Simulation summary

Measurements on Ba2BiTaO6 (R-3) find a band gap of 3.2 eV (film, 40 nm, optical absorption). HSE06 predicts that a zirconium substitutional on barium in Ba2BiTaO6 in R-3 (1 in 6) has a calculated largest energy gap near the Fermi level of 2.168 eV and a calculated highest occupied to lowest unoccupied eigenvalue gap of 1.586 eV.

HISS gives a neutral vacant tellurium site (next to 3 Zn) in a sheet of SnZnTe2 (36-atom cell) a calculated largest energy gap near the Fermi level of 1.298 eV and a calculated highest occupied to lowest unoccupied eigenvalue gap of 0.479 eV.

PET-MAD-S 1.6 (machine-learned potential) gives Hf4InGaN2 in P-6m2 (remark: without LO-TO splitting) an ω_max(Γ) of 526 cm^-1.

PBEsol gives the (1 1 0) facet of HgGeSb2 in I-42d (9.0 Å film) a near-Fermi-level density of states (DOS, window half-width ≈ 0.2 eV) of 0.105 states/eV per atom.